Computed values

crystal; space group; case; functional; result; experiment
Pt2NiAl3; P4/mmm, tetragonal; -; PBEsol; "R at 589 nm 44.77 %; refractive index n (λ = 589 nm) 2.627; imaginary refractive index (589 nm) 2.423; refractive index n (λ = 193 nm) 2.035; imaginary refractive index (193 nm) 1.867"; -
Hf2RhHg3; P4mm, tetragonal; -; r2SCAN; DOS near E_F (about ±0.2 eV) 0.514 states/eV per atom; -
Ni9Al2Si; P4/mmm, tetragonal; under 4.5 GPa; r2SCAN; ΔV/V -1.990 %; -
WSBr4; P-1; at 0.5 GPa; HSE06+D3; "largest Br–ligand distance in the first coordination shell 2.482 angstrom; ΔV/V -8.534 %"; -
Ge5SSe2Te2; R-3m, rhombohedral; under 3 GPa; r2SCAN; "unit-cell parameter a 3.987 angstrom; unit-cell edge length c 48.54 angstrom; calculated density 6.025 g cm⁻³; mean nearest-neighbor separation 2.796 angstrom; minimum first-shell distance around Ge 2.710 angstrom; largest Ge–ligand distance in the first coordination shell 2.904 angstrom"; -
SbMnSe5; P21/m; -; r2SCAN+rVV10; "calculated density 5.477 g cm⁻³; mean nearest-neighbor separation 2.498 angstrom; unit-cell parameter a 9.317 angstrom; b lattice parameter 3.710 angstrom; unit-cell edge length c 10.60 angstrom; lattice angle β of the conventional cell 109.0 °"; -
Pd2PtAl2; C2; -; PET-OMat-S (machine-learned potential); lowest optical phonon frequency at Γ (imaginary shown as negative) 16.75 1/cm; -
MnV2B4; Immm, orthorhombic; using the MnFe2B4 cell parameters; r2SCAN+rVV10; net spin moment 0.27 Bohr magnetons per atom; -
IrCu6; R-3m, rhombohedral; -; BEEF-vdW; computed E_gap 0.00 eV; -
Ti5W4Al; P4/mmm, tetragonal; -; r2SCAN; cell volume per atom 16.0 Å³/atom; -
LaY2Co4Ga2; C2/m; +2.25% uniaxial strain along [001]; r2SCAN; largest La–ligand distance in the first coordination shell 2.681 angstrom; -
AlB2-type TaB2; P6/mmm; +1.5% biaxial strain in the (10-10) plane; MACE-MPA-0 (machine-learned potential); cell volume per atom 9.4 Å³/atom; unstrained TaB2 (P6/mmm): volume 8.81 Å³/atom (diffraction)